Relaxed structures from a DFT study of Se on O's site in TeO2 (P41212)

They can include metastable forms and reference structures, such as a clean host or a free molecule. Learned potentials proposed many of the starting structures, and made any amorphous part.

A periodic cell (O63SeTe32, charge +1, atomic moments summing to 0.8 μB), relaxed in r2SCAN with forces of up to 0.14 eV/Å left:
96
Lattice="0 9.6885 -7.7035 9.6885 0 -7.7035 -9.6885 0 -7.7035" pbc="T T T"
O -1.314 8.938 -20.574
O 1.15 7.937 -19.754
Te -0.153 9.462 -19.199
O -1.765 5.965 -18.713
O 4.14 8.426 -17.869
O -0.658 8.355 -17.766
Te -2.291 7.078 -17.293
Te 2.543 7.145 -17.336
O -3.63 5.515 -16.813
O 1.25 5.543 -16.823
O -1.195 6.499 -15.87
O -5.994 6.629 -15.874
O 3.686 6.599 -15.944
Te -4.74 4.993 -15.369
Te 0.189 5.001 -15.367
Te 4.979 5.006 -15.416
O -3.105 3.738 -14.874
O -7.958 8.505 -14.92
O -3.095 8.511 -14.921
O 1.766 8.57 -14.902
O 6.618 8.6 -14.858
O 1.938 3.833 -14.842
O 5.518 6.185 -14.063
O -4.202 6.118 -13.965
O 0.658 6.174 -13.978
Se 0.368 1.474 -13.73
Te -2.659 2.579 -13.461
Te -7.416 7.4 -13.488
Te -2.571 7.406 -13.488
Te 2.299 7.447 -13.481
Te 7.101 7.399 -13.481
Te 2.638 2.866 -13.37
O -6.142 4.196 -12.969
O 3.737 4.473 -12.977
O -6.139 9.019 -12.988
O -1.247 8.99 -13.04
O 3.579 9.034 -12.963
O -1.2 4.115 -12.927
O 5.983 3.147 -12.09
O 5.955 7.897 -12.056
O -3.687 7.969 -12.074
O 1.176 7.984 -12.061
O -3.747 3.126 -12.031
O 1.46 3.366 -11.961
Te 4.723 9.544 -11.555
Te -5.006 9.55 -11.576
Te -0.154 9.557 -11.62
Te -5.046 4.736 -11.537
Te 9.542 4.681 -11.539
Te -0.143 4.774 -11.522
Te 4.829 4.828 -11.443
O -6.55 1.188 -11.064
O 3.084 1.19 -11.066
O -6.641 6.021 -11.064
O -1.805 5.987 -11.059
O -1.66 1.145 -11.009
O 3.192 6.055 -10.999
O 8.996 3.532 -10.151
O 4.194 3.611 -10.168
O -0.721 8.439 -10.207
O -5.609 3.617 -10.114
O -0.609 3.584 -10.134
O 4.186 8.467 -10.102
Te 7.382 2.233 -9.695
Te -7.119 2.271 -9.637
Te -2.235 2.294 -9.615
Te 2.561 2.309 -9.644
Te -2.35 7.099 -9.638
Te 2.592 7.165 -9.601
O 6.075 0.649 -9.164
O 1.246 0.7 -9.151
O -3.599 5.505 -9.16
O -3.552 0.711 -9.12
O 1.287 5.551 -9.101
O 8.519 1.581 -8.339
O -1.186 6.591 -8.251
O -6.014 1.729 -8.219
O 3.687 1.741 -8.242
O -1.141 1.781 -8.182
Te 0.044 9.559 -7.972
Te -4.684 0.151 -7.717
Te 0.153 0.156 -7.706
Te 4.966 0.15 -7.723
Te 0.154 4.994 -7.705
O -3.098 3.722 -7.204
O 1.737 3.706 -7.183
O -4.158 1.277 -6.301
O 0.682 1.278 -6.291
O 5.456 1.314 -6.315
O 0.658 6.134 -6.288
Te -2.56 2.596 -5.785
Te 2.279 2.573 -5.776
O -1.262 4.179 -5.269
O 1.156 3.091 -4.351
O -1.819 1.152 -3.448
O 1.262 0.523 -1.53

A periodic cell (O63SeTe32, charge +3, atomic moments summing to 0.8 μB), relaxed in r2SCAN with forces of up to 0.10 eV/Å left:
96
Lattice="0 9.6885 -7.7035 9.6885 0 -7.7035 -9.6885 0 -7.7035" pbc="T T T"
O -1.244 9.012 -20.609
O 1.161 7.835 -19.602
Te -0.188 9.531 -19.131
O -1.777 6.03 -18.746
O 4.215 8.439 -17.769
O -0.723 8.409 -17.728
Te -2.316 7.114 -17.298
Te 2.557 7.147 -17.295
O -3.628 5.502 -16.827
O 1.285 5.538 -16.811
O -1.2 6.531 -15.887
O 3.734 6.561 -15.945
O -5.97 6.644 -15.831
Te -4.722 4.979 -15.371
Te 0.145 5.025 -15.393
Te 4.966 4.971 -15.372
O -3.079 3.676 -14.928
O -3.138 8.479 -14.903
O 1.749 8.555 -14.898
O 6.661 8.617 -14.917
O 1.772 3.632 -14.839
O -7.987 8.556 -14.599
O 5.566 6.162 -14.067
Se 1.209 0.464 -14.032
O 0.661 6.131 -13.968
O -4.145 6.052 -13.933
Te -2.604 2.542 -13.503
Te -2.563 7.392 -13.473
Te 7.144 7.46 -13.496
Te 2.632 2.897 -13.353
Te 2.258 7.489 -13.439
Te -7.327 7.222 -13.182
O -1.311 9.076 -13.078
O -1.249 4.104 -12.96
O -6.146 4.179 -12.964
O 3.552 9.043 -12.958
O 3.592 4.531 -12.933
O -6.108 8.849 -12.851
O -3.722 3.073 -12.067
O 1.252 3.096 -12.095
O 5.901 3.206 -12.115
O 5.98 7.958 -12.095
O 1.078 8.084 -12.062
O -3.658 7.913 -12.025
Te -4.982 4.645 -11.568
Te -0.154 4.689 -11.555
Te 9.488 4.726 -11.559
Te 4.704 9.564 -11.557
Te -4.944 9.515 -11.509
Te 4.783 4.892 -11.425
O -6.577 1.216 -11.124
O 3.148 1.183 -11.054
O -1.763 5.973 -11.068
O -6.6 6.092 -11.097
O -1.734 1.135 -11.018
O 3.134 6.108 -10.991
O -0.879 8.733 -10.26
O 4.153 3.679 -10.166
O -0.637 3.543 -10.145
O -5.62 3.595 -10.12
O 8.917 3.613 -10.14
O 4.168 8.486 -10.104
Te 7.274 2.382 -9.797
Te -7.144 2.276 -9.682
Te -2.269 2.281 -9.599
Te 2.556 2.276 -9.638
Te -2.471 6.941 -9.623
Te 2.595 7.173 -9.541
O 6.087 0.697 -9.195
O -3.594 5.378 -9.168
O -3.556 0.693 -9.088
O 1.262 0.693 -9.138
O 1.309 5.559 -9.087
O 8.493 1.627 -8.474
Te -0.349 9.573 -8.487
O -6.096 1.642 -8.263
O -1.182 6.603 -8.303
O -1.14 1.76 -8.193
O 3.7 1.761 -8.234
Te -4.689 0.119 -7.7
Te 0.126 0.147 -7.726
Te 4.981 0.175 -7.746
Te 0.189 4.986 -7.686
O -3.135 3.698 -7.22
O 1.732 3.689 -7.192
O -4.231 1.272 -6.278
O 0.656 1.252 -6.284
O 5.495 1.302 -6.316
O 0.679 6.135 -6.273
Te -2.609 2.599 -5.771
Te 2.262 2.565 -5.766
O -1.315 4.191 -5.271
O 1.127 3.107 -4.363
Te -0.129 0.033 -4.079
O -1.883 1.346 -3.549
O 1.152 0.457 -1.732

A periodic cell (O31SeTe16, charge +2), relaxed in r2SCAN with forces of up to 0.12 eV/Å left:
48
Lattice="-9.6885 0 0 0 -9.6885 0 -4.8443 -4.8443 7.7035" pbc="T T T"
Te -4.747 -9.532 0.001
O -3.051 -5.946 0.52
O -7.971 -1.143 0.508
O -3.055 -1.038 0.557
O -8.29 -6.625 0.961
O -4.274 -8.338 1.393
O -8.987 -3.638 1.402
O -4.074 -3.512 1.385
Se -9.353 -8.024 1.562
Te -7.435 -2.301 1.909
Te -2.502 -2.218 1.899
Te -2.663 -7.096 1.965
O -10.872 -10.27 2.423
Te -6.94 -7.22 2.396
O -6.037 -5.466 2.402
O -6.093 -10.386 2.485
O -10.905 -5.612 2.506
O -8.565 -11.498 3.342
O -3.608 -11.461 3.382
O -3.752 -6.5 3.394
O -8.152 -6.591 3.721
Te -9.812 -9.898 3.946
Te -4.894 -9.928 3.853
Te -9.873 -4.945 3.923
Te -4.932 -4.831 3.873
O -6.64 -3.631 4.215
O -11.439 -3.707 4.342
O -11.393 -8.577 4.402
O -6.489 -8.388 4.363
O -10.408 -11.053 5.311
O -5.526 -10.95 5.292
O -10.366 -6.123 5.308
O -5.589 -5.949 5.251
Te -7.186 -12.285 5.695
Te -11.99 -12.298 5.785
Te -11.931 -7.444 5.803
Te -7.221 -7.322 5.754
O -13.3 -4.343 6.088
O -8.381 -8.994 6.23
O -8.536 -4.144 6.223
O -13.161 -9.131 6.391
O -6.048 -13.003 6.991
O -5.948 -7.933 7.129
O -10.959 -12.872 7.234
O -10.79 -7.929 7.219
Te -4.799 -4.957 7.412
Te -4.828 -9.453 7.644
Te -9.482 -9.496 7.699

A periodic cell (O63SeTe32, charge +2), relaxed in r2SCAN with forces of up to 0.12 eV/Å left:
96
Lattice="0 9.6885 -7.7035 9.6885 0 -7.7035 -9.6885 0 -7.7035" pbc="T T T"
O -1.171 9.115 -20.711
O 1.156 7.927 -19.755
Te -0.112 9.511 -19.187
O 4.109 8.415 -17.855
O -0.703 8.359 -17.827
Te -2.333 7.121 -17.378
Te 2.549 7.104 -17.309
O -3.582 5.509 -16.826
O 1.308 5.425 -16.725
O -1.172 6.572 -15.93
O 3.714 6.604 -15.919
Te -4.716 4.986 -15.399
Te 5.016 5.006 -15.377
Te 0.002 5.065 -15.43
O -3.091 3.721 -14.872
O -7.937 8.538 -14.913
O -3.096 8.505 -14.907
O 1.734 8.533 -14.9
O 6.611 8.589 -14.912
O 1.46 3.052 -14.518
O 0.677 6.046 -13.992
O -4.195 6.118 -13.99
O 5.569 6.156 -13.989
Se 0.367 1.686 -13.9
Te -2.684 2.546 -13.454
Te -7.434 7.397 -13.493
Te -2.573 7.377 -13.506
Te 2.283 7.431 -13.475
Te 7.157 7.472 -13.504
Te 2.743 2.493 -12.975
O -6.157 4.191 -12.959
O -6.122 9.023 -12.955
O -1.285 8.968 -13.026
O 3.582 8.988 -12.964
O -1.232 4.083 -12.876
O 3.675 4.242 -12.942
O 5.987 3.138 -12.067
O -3.695 7.886 -12.051
O 1.132 7.961 -12.073
O 6.071 7.998 -12.052
O -3.784 3.091 -12.034
O 1.49 3.167 -11.744
Te -4.921 9.451 -11.574
Te -0.168 9.566 -11.638
Te 4.71 9.568 -11.564
Te -5.046 4.709 -11.531
Te -0.175 4.759 -11.487
Te 4.797 4.816 -11.464
O -6.568 1.196 -11.09
O 7.894 5.992 -11.059
O 3.157 6.051 -11.067
O -1.694 1.159 -11.013
O 3.163 1.315 -11.041
O -6.639 5.978 -11.028
O -1.744 6.016 -11.043
O 8.946 3.57 -10.153
O -0.726 8.492 -10.172
O -5.587 3.592 -10.101
O -0.654 3.61 -10.075
O 4.188 3.675 -10.116
O 4.192 8.449 -10.137
Te 7.335 2.223 -9.743
Te -7.111 2.258 -9.636
Te -2.27 2.281 -9.614
Te 2.525 2.373 -9.565
Te -2.338 7.102 -9.61
Te 2.593 7.152 -9.638
O 6.032 0.634 -9.204
O -3.557 0.678 -9.113
O 1.269 0.722 -9.136
O -3.567 5.506 -9.125
O 1.269 5.541 -9.118
O 8.497 1.534 -8.448
O -6.005 1.707 -8.223
O -1.156 1.767 -8.182
O 3.696 1.756 -8.215
O -1.169 6.618 -8.228
O 3.707 6.593 -8.232
Te 0.07 9.578 -8.029
Te 4.926 0.158 -7.75
Te -4.7 0.144 -7.711
Te 0.14 0.172 -7.71
Te 0.151 4.992 -7.702
O -3.107 3.71 -7.196
O 1.728 3.708 -7.167
O -4.175 1.266 -6.284
O 0.67 1.27 -6.281
O 5.446 1.286 -6.321
O 0.659 6.144 -6.295
Te -2.564 2.584 -5.777
Te 2.272 2.579 -5.757
O -1.265 4.173 -5.284
O 1.138 3.092 -4.333
Te -0.156 4.676 -3.852
O -1.847 1.167 -3.513
O 1.292 0.512 -1.594

A periodic cell (O31SeTe16, charge +4), relaxed in r2SCAN with forces of up to 0.30 eV/Å left:
48
Lattice="-9.6885 0 0 0 -9.6885 0 -4.8443 -4.8443 7.7035" pbc="T T T"
Te -9.479 -4.71 0.088
Te -4.727 -4.707 0.105
O -2.952 -0.963 0.489
O -8.006 -6.12 0.58
O -3.088 -5.887 0.586
O -8.139 -1.129 0.89
O -4.288 -8.247 1.348
O -4.059 -3.449 1.386
Se -8.851 -9.342 1.475
O -8.989 -3.599 1.529
Te -2.542 -2.246 1.804
Te -2.624 -7.079 1.961
Te -7.106 -6.843 2.068
Te -7.3 -2.437 2.237
O -10.371 -9.939 2.304
O -6.005 -5.259 2.346
O -6.057 -10.497 2.517
O -10.929 -5.622 2.469
O -3.448 -11.256 3.303
O -8.403 -6.561 3.383
O -3.75 -6.498 3.411
O -8.437 -11.489 3.621
Te -4.739 -4.784 3.803
Te -4.954 -9.824 3.896
Te -9.853 -4.985 3.885
Te -9.76 -9.728 4.205
O -6.604 -3.458 4.196
O -6.622 -8.579 4.349
O -11.5 -3.737 4.298
O -11.39 -8.58 4.446
O -5.773 -5.828 5.073
O -10.47 -11.032 5.349
O -5.453 -10.959 5.306
O -10.329 -6.161 5.287
Te -12.044 -12.301 5.702
Te -7.231 -12.097 5.652
Te -7.305 -7.585 5.775
Te -11.914 -7.419 5.88
O -3.836 -4.475 5.888
O -8.547 -3.992 6.178
O -8.476 -9.141 6.288
O -13.19 -8.994 6.392
Te -5.318 -5.05 6.91
O -6.085 -12.995 6.975
O -6.073 -7.949 7.149
O -11.124 -13.012 7.179
O -10.758 -7.916 7.275
Te -9.562 -14.3 7.66

A periodic cell (O63SeTe32, charge +4), relaxed in r2SCAN with forces of up to 0.11 eV/Å left:
96
Lattice="0 9.6885 -7.7035 9.6885 0 -7.7035 -9.6885 0 -7.7035" pbc="T T T"
O -0.613 9.497 -20.802
O 1.258 7.871 -19.545
O -0.623 8.379 -17.783
O 4.191 8.412 -17.841
Te -2.306 7.139 -17.356
Te 2.564 7.114 -17.316
O -3.667 5.581 -16.862
O 1.292 5.514 -16.798
O -1.21 6.541 -15.935
O 3.752 6.564 -15.936
O -6.014 6.692 -15.832
Te 4.927 4.939 -15.407
Te -4.73 5.039 -15.388
Te 0.119 5.029 -15.4
O 6.613 8.621 -14.992
O -3.098 3.744 -14.932
O -3.131 8.511 -14.948
O 1.708 8.588 -14.913
O 1.71 3.614 -14.809
O -8.115 8.565 -14.564
O 5.576 6.157 -14.057
Se 0.851 0.376 -13.958
O -4.17 6.119 -13.953
O 0.628 6.158 -13.99
Te 7.051 7.39 -13.643
Te -2.633 2.562 -13.545
Te -2.572 7.417 -13.514
Te 2.222 7.494 -13.478
Te 2.577 2.849 -13.349
Te -7.323 7.285 -13.224
O -1.297 9.108 -13.139
O -1.23 4.079 -12.962
O -6.139 4.165 -12.989
O 3.602 4.462 -12.966
O 3.575 9.017 -13.007
O -6.108 8.925 -12.926
O 6.125 8.085 -12.178
O -3.725 3.042 -12.078
O 5.926 3.228 -12.111
O -3.654 7.966 -12.069
O 1.071 8.112 -12.089
O 1.264 3.127 -12.031
Te -5.012 4.623 -11.557
Te 9.487 4.748 -11.579
Te 4.672 9.588 -11.583
Te -0.175 4.701 -11.545
Te 4.75 4.881 -11.45
Te -4.951 9.528 -11.545
Te 0.112 0.012 -11.15
O -6.585 6.021 -11.075
O -1.811 5.957 -11.097
O 7.882 6.022 -11.082
O 3.113 1.193 -11.021
O 3.088 6.027 -10.978
O -1.585 1.091 -10.948
O -0.931 8.729 -10.348
O 4.179 3.632 -10.169
O 8.908 3.613 -10.178
O 4.197 8.409 -10.191
O -5.635 3.544 -10.119
O -0.645 3.56 -10.12
Te 7.258 2.413 -9.857
Te -7.193 2.243 -9.679
Te 2.577 2.367 -9.66
Te -2.535 6.926 -9.671
Te -2.262 2.281 -9.612
Te 2.58 7.181 -9.576
O 6.01 0.735 -9.258
O -3.654 5.35 -9.2
O -3.613 0.72 -9.146
O 1.142 0.719 -9.125
O 1.266 5.612 -9.065
Te -0.439 9.533 -8.586
O 8.448 1.603 -8.542
O -1.299 6.591 -8.299
O -6.178 1.621 -8.238
O 3.641 1.798 -8.219
O -1.216 1.779 -8.138
Te 4.922 0.213 -7.802
Te -4.7 0.133 -7.722
Te 0.047 0.133 -7.671
Te 0.181 4.992 -7.655
O -3.16 3.739 -7.231
O 1.721 3.702 -7.204
O 5.481 1.32 -6.376
O -4.222 1.31 -6.324
O 0.612 1.257 -6.265
O 0.672 6.134 -6.234
Te -2.61 2.616 -5.796
Te 2.266 2.588 -5.772
O -1.305 4.224 -5.31
O 1.127 3.128 -4.372
Te -0.126 0.066 -4.132
O -1.906 1.357 -3.602
O 3.063 1.165 -3.417
O 1.119 0.43 -1.717

A periodic cell (O31SeTe16, charge +4), relaxed in r2SCAN with forces of up to 0.15 eV/Å left:
48
Lattice="-9.6885 0 0 0 -9.6885 0 -4.8443 -4.8443 7.7035" pbc="T T T"
Te -4.759 -9.479 0.006
Te -9.398 -4.692 0.114
Te -4.664 -4.712 0.066
O -8.066 -1.293 0.419
O -3.159 -1.192 0.515
O -3.076 -5.94 0.574
O -7.878 -5.966 0.771
O -4.219 -8.347 1.432
O -4.239 -3.605 1.539
O -8.96 -3.543 1.542
Te -2.642 -2.316 1.936
Te -2.631 -7.102 1.982
Te -7.34 -2.352 1.96
Te -7.144 -6.995 2.189
O -10.867 -10.433 2.343
O -6.121 -10.354 2.408
O -10.844 -5.608 2.429
O -5.952 -5.519 2.557
O -8.428 -11.441 3.361
O -3.666 -11.432 3.413
O -3.65 -6.464 3.45
O -8.408 -6.604 3.502
Te -9.827 -9.823 3.758
Te -5.016 -9.898 3.873
Te -9.836 -4.996 3.892
Te -4.811 -4.825 3.942
O -11.413 -8.668 4.341
O -6.659 -3.72 4.255
O -6.545 -8.406 4.402
O -11.511 -3.804 4.464
O -10.248 -11.02 5.192
O -5.669 -11.02 5.241
O -10.318 -6.217 5.25
O -5.303 -5.952 5.445
Te -7.349 -12.241 5.575
Te -11.807 -12.126 5.719
Te -11.845 -7.484 5.76
Te -7.283 -7.437 5.81
O -8.568 -4.167 6.185
O -13.109 -9.103 6.404
O -8.235 -9.016 6.416
O -13.617 -13.703 6.599
O -6.405 -13.061 7.111
O -10.866 -12.726 7.224
O -10.691 -7.956 7.173
O -5.815 -7.665 7.187
Te -4.987 -5.678 7.463
Se -14.479 -12.539 7.665

A periodic cell (O31SeTe16, charge -2), relaxed in r2SCAN with forces of up to 0.23 eV/Å left:
48
Lattice="-9.6885 0 0 0 -9.6885 0 -4.8443 -4.8443 7.7035" pbc="T T T"
Te -4.669 -9.598 0.065
O -7.757 -1.184 0.203
O -7.737 -5.764 0.528
O -3.086 -5.863 0.631
O -2.978 -1.075 0.612
O -4.237 -3.409 1.282
O -4.16 -8.353 1.364
O -9.123 -3.432 1.378
Se -9.227 -8.354 1.735
Te -2.556 -2.359 1.942
Te -7.533 -2.017 1.931
Te -2.542 -7.027 2.004
Te -7.114 -6.851 1.964
O -5.986 -10.213 2.331
O -5.964 -5.248 2.382
O -10.882 -5.508 2.501
O -10.823 -10.765 2.593
O -3.692 -11.456 3.341
O -3.692 -6.472 3.386
O -8.24 -6.33 3.416
Te -4.922 -9.806 3.823
Te -9.767 -4.858 3.885
Te -4.961 -4.806 3.926
Te -9.629 -10.319 3.996
O -11.334 -8.368 4.181
O -6.603 -8.506 4.272
O -11.443 -3.613 4.344
O -8.855 -12.032 4.401
O -6.621 -3.673 4.372
O -5.556 -10.9 5.183
O -5.612 -6.079 5.16
O -10.273 -6.007 5.28
O -10.864 -10.743 5.463
Te -11.887 -7.364 5.637
Te -7.183 -7.462 5.713
Te -12.056 -12.28 5.817
Te -7.21 -12.317 5.832
O -13.341 -4.426 6.03
O -8.364 -9.121 6.241
O -13.267 -8.93 6.241
O -8.409 -4.226 6.315
O -10.72 -7.978 6.982
O -5.928 -13.067 7.053
O -6.025 -7.997 7.1
O -10.923 -12.924 7.184
Te -4.733 -4.993 7.477
Te -14.323 -9.483 7.687
Te -9.572 -9.49 7.669

A periodic cell (O31SeTe16, charge +4), relaxed in HSE06 with forces of up to 0.15 eV/Å left:
48
Lattice="-9.6885 0 0 0 -9.6885 0 -4.8443 -4.8443 7.7035" pbc="T T T"
O -8.254 -6.429 0.255
O -3.094 -1.42 0.339
O -3.13 -6.147 0.389
O -7.928 -1.089 0.512
Se -9.259 -7.386 1.265
O -8.909 -3.657 1.304
O -4.044 -8.681 1.363
O -4.154 -3.717 1.415
Te -2.75 -7.148 1.931
Te -2.569 -2.413 1.871
Te -7.477 -2.276 1.92
O -11.177 -10.447 2.485
O -6.216 -10.321 2.61
Te -6.331 -7.394 2.589
O -8.315 -7.36 2.763
O -1.828 -5.472 2.769
O -6.47 -5.536 3.025
O -4.25 -6.723 3.056
O -3.815 -11.697 3.276
O -8.7 -11.541 3.275
Te -4.801 -10.097 3.816
Te -9.923 -9.934 3.788
Te -10.094 -4.928 3.85
Te -5.016 -4.725 4.014
O -11.403 -8.468 4.291
O -6.45 -3.435 4.338
O -6.355 -8.087 4.379
O -11.234 -3.523 4.453
O -10.296 -6.096 5.286
O -10.322 -10.833 5.369
O -5.487 -10.838 5.381
O -5.43 -5.71 5.584
Te -11.91 -7.448 5.758
Te -11.896 -12.187 5.935
Te -7.138 -12.191 5.851
Te -7.238 -7.238 5.968
O -13.161 -9.031 6.239
O -13.172 -4.133 6.226
O -8.371 -4.144 6.195
O -8.252 -8.901 6.295
O -5.975 -12.888 7.145
O -10.756 -7.97 7.144
O -5.887 -7.782 7.136
O -10.744 -12.793 7.264
Te -4.749 -9.426 7.533
Te -14.379 -4.871 7.466
Te -9.531 -14.419 7.56
Te -9.509 -9.519 7.605

A periodic cell (O31SeTe16, charge +3, net moment 1 μB), relaxed in HSE06 with forces of up to 0.32 eV/Å left:
48
Lattice="-9.6885 0 0 0 -9.6885 0 -4.8443 -4.8443 7.7035" pbc="T T T"
Te -9.478 -4.693 0.079
Te -4.675 -4.697 0.062
O -3.061 -6.006 0.521
O -2.982 -1.075 0.52
O -7.973 -6.121 0.621
O -8.052 -1.107 0.86
Se -8.548 -9.212 1.367
O -4.204 -8.358 1.399
O -4.051 -3.567 1.398
O -8.97 -3.581 1.497
Te -2.495 -2.206 1.944
Te -2.609 -7.09 1.966
Te -7.077 -6.802 2.111
Te -7.327 -2.42 2.25
O -6.055 -5.184 2.399
O -10.922 -10.345 2.514
O -10.952 -5.6 2.496
O -6.112 -10.485 2.568
O -3.794 -6.465 3.335
O -3.65 -11.432 3.362
O -8.423 -6.589 3.368
O -8.515 -11.5 3.565
Te -4.756 -4.762 3.783
Te -4.956 -9.87 3.916
Te -9.862 -5.009 3.9
Te -9.928 -9.864 4.016
O -6.572 -3.398 4.212
O -6.541 -8.504 4.335
O -11.43 -3.703 4.348
O -11.449 -8.549 4.428
O -5.714 -5.754 5.116
O -10.343 -6.159 5.291
O -10.493 -11.003 5.403
O -5.524 -10.888 5.379
Te -7.206 -12.124 5.696
Te -11.989 -12.324 5.784
Te -7.246 -7.617 5.804
Te -11.91 -7.448 5.878
O -13.418 -4.444 5.95
O -8.451 -4.06 6.24
O -8.405 -9.139 6.264
O -13.159 -9.023 6.404
O -6.022 -12.964 6.989
Te -5.214 -5.002 6.951
O -5.969 -7.985 7.123
O -11.006 -13.011 7.21
O -10.732 -7.957 7.238
Te -9.483 -14.37 7.693

A periodic cell (O31SeTe16, charge +2), relaxed in HSE06 with forces of up to 0.13 eV/Å left:
48
Lattice="-9.6885 0 0 0 -9.6885 0 -4.8443 -4.8443 7.7035" pbc="T T T"
Te -9.449 -4.69 0.042
Te -4.697 -4.713 0.035
O -3.09 -6.054 0.495
O -7.836 -6.005 0.495
O -3.029 -1.16 0.534
O -7.998 -1.023 0.847
O -4.159 -8.439 1.427
O -4.09 -3.618 1.4
Se -8.589 -9.11 1.473
O -8.974 -3.557 1.453
Te -2.636 -7.091 1.979
Te -7.057 -6.829 1.991
Te -2.544 -2.263 1.984
Te -7.377 -2.342 2.175
O -6.156 -5.125 2.441
O -11.007 -5.549 2.495
O -11.091 -10.402 2.614
O -6.146 -10.439 2.595
O -8.494 -6.648 3.17
O -3.867 -6.473 3.287
O -3.759 -11.519 3.366
O -8.574 -11.493 3.517
Te -4.852 -4.748 3.788
Te -4.954 -9.879 3.926
Te -9.836 -5.025 3.854
Te -9.929 -9.878 3.966
O -6.564 -3.393 4.257
O -11.466 -8.493 4.39
O -6.518 -8.487 4.357
O -11.354 -3.693 4.375
O -5.686 -5.753 5.174
O -10.292 -6.165 5.262
O -10.498 -10.972 5.419
O -5.532 -10.867 5.411
Te -7.184 -12.144 5.747
Te -11.943 -12.323 5.809
Te -7.223 -7.594 5.819
Te -11.902 -7.414 5.845
O -13.36 -4.427 6.028
O -8.393 -9.119 6.281
O -13.202 -8.961 6.337
O -8.391 -4.106 6.275
O -5.988 -12.927 7.045
O -5.975 -7.998 7.147
Te -5.123 -4.962 7.066
O -10.904 -12.957 7.218
O -10.751 -7.971 7.213
Te -9.47 -14.4 7.697

A periodic cell (O31SeTe16), relaxed in HSE06 with forces of up to 0.12 eV/Å left:
48
Lattice="-9.6885 0 0 0 -9.6885 0 -4.8443 -4.8443 7.7035" pbc="T T T"
Te -4.691 -9.566 0.006
O -3.094 -5.972 0.505
O -7.717 -5.812 0.495
O -7.981 -1.203 0.477
O -3.051 -1.111 0.545
O -4.192 -8.399 1.381
O -9.026 -3.557 1.39
O -4.136 -3.518 1.351
Se -9.306 -8.22 1.702
Te -2.607 -7.081 1.929
Te -7.432 -2.301 1.902
Te -2.58 -2.28 1.941
Te -7.113 -6.842 1.958
O -6.145 -10.391 2.43
O -5.95 -5.252 2.373
O -10.905 -5.558 2.461
O -11.005 -10.478 2.58
O -8.545 -11.503 3.328
O -3.749 -11.481 3.329
O -3.711 -6.508 3.329
O -8.243 -6.31 3.385
Te -5.023 -9.879 3.835
Te -9.842 -9.948 3.942
Te -9.823 -4.955 3.863
Te -4.909 -4.868 3.909
O -6.599 -8.543 4.326
O -6.591 -3.661 4.307
O -11.396 -8.558 4.363
O -11.488 -3.751 4.391
O -10.282 -6.168 5.214
O -5.558 -6.079 5.17
O -5.553 -10.957 5.269
O -10.455 -11.088 5.355
Te -7.152 -12.287 5.74
Te -11.911 -7.416 5.743
Te -11.993 -12.326 5.806
Te -7.117 -7.464 5.756
O -13.245 -8.963 6.246
O -13.348 -4.334 6.189
O -8.514 -4.14 6.245
O -8.417 -8.997 6.27
O -6.068 -12.963 7.083
O -5.976 -8.037 7.133
O -10.974 -12.942 7.248
O -10.827 -7.949 7.175
Te -4.795 -4.938 7.541
Te -14.298 -9.546 7.675
Te -9.526 -9.507 7.695

A periodic cell (O31SeTe16, charge -1, net moment 1 μB), relaxed in HSE06 with forces of up to 0.13 eV/Å left:
48
Lattice="-9.6885 0 0 0 -9.6885 0 -4.8443 -4.8443 7.7035" pbc="T T T"
Te -4.677 -9.581 0.01
O -7.546 -5.924 0.268
O -8.031 -1.265 0.442
O -2.974 -5.901 0.532
O -3.012 -1.061 0.601
O -4.178 -8.333 1.302
O -8.939 -3.685 1.344
O -4.119 -3.461 1.306
Se -9.213 -8.221 1.667
Te -6.978 -6.893 1.763
Te -2.536 -7.068 1.931
Te -7.475 -2.344 1.885
Te -2.559 -2.25 1.98
O -5.948 -5.191 2.311
O -6.193 -10.375 2.423
O -11.045 -10.405 2.622
O -10.822 -5.713 2.591
O -8.611 -11.527 3.287
O -3.78 -11.46 3.325
O -3.706 -6.491 3.286
Te -5.082 -9.853 3.822
Te -4.896 -4.867 3.846
Te -9.829 -9.897 3.944
O -8.484 -6.654 4.035
Te -9.716 -5.154 4.024
O -6.638 -8.55 4.321
O -6.608 -3.656 4.278
O -11.446 -3.613 4.272
O -11.315 -8.43 4.363
O -5.597 -6.087 5.065
O -5.619 -10.947 5.248
O -10.462 -10.979 5.382
O -10.576 -5.955 5.497
Te -11.978 -12.299 5.733
Te -7.177 -12.311 5.72
Te -7.184 -7.397 5.679
Te -11.994 -7.43 5.788
O -13.267 -9.075 6.14
O -13.368 -4.366 6.127
O -8.485 -8.948 6.22
O -8.453 -4.238 6.233
O -10.918 -13.024 7.095
O -6.056 -12.941 7.056
O -5.932 -8.149 7.087
O -10.918 -8.027 7.211
Te -4.809 -4.932 7.494
Te -14.364 -9.562 7.583
Te -9.514 -9.493 7.692

A periodic cell (O31SeTe16, charge -2), relaxed in HSE06 with forces of up to 0.13 eV/Å left:
48
Lattice="-9.6885 0 0 0 -9.6885 0 -4.8443 -4.8443 7.7035" pbc="T T T"
Te -4.658 -4.702 0.032
O -7.563 -5.872 0.172
O -7.993 -1.241 0.445
O -2.978 -5.932 0.591
O -2.999 -0.997 0.62
O -4.041 -3.421 1.213
O -4.23 -8.312 1.316
O -8.897 -3.68 1.324
Se -9.294 -8.189 1.593
Te -7.259 -6.623 1.915
Te -7.458 -2.331 1.892
Te -2.573 -7.126 1.978
Te -2.53 -2.211 1.965
O -5.795 -5.089 2.2
O -6.201 -10.372 2.441
O -10.831 -5.81 2.639
O -11.056 -10.358 2.651
O -8.621 -11.486 3.259
O -3.771 -11.469 3.301
O -3.705 -6.49 3.347
Te -5.093 -9.832 3.835
Te -4.868 -4.844 3.821
Te -9.81 -9.824 3.925
Te -9.64 -5.346 4.031
O -6.649 -3.611 4.186
O -11.276 -3.549 4.242
O -11.326 -8.393 4.347
O -6.62 -8.586 4.381
O -8.711 -7.013 4.374
O -5.702 -6.007 4.984
O -5.607 -10.978 5.231
O -10.436 -10.895 5.388
O -10.718 -5.873 5.505
Te -11.892 -12.269 5.683
Te -7.183 -12.32 5.671
Te -7.219 -7.506 5.788
Te -12.004 -7.429 5.802
O -13.296 -9.103 6.082
O -13.327 -4.398 6.096
O -8.469 -4.245 6.217
O -8.413 -9.059 6.254
O -6.048 -13.001 6.962
O -10.866 -12.965 7.082
O -5.888 -8.203 7.13
O -10.887 -8.058 7.175
Te -4.78 -4.956 7.446
Te -14.286 -9.63 7.595
Te -9.561 -14.378 7.702
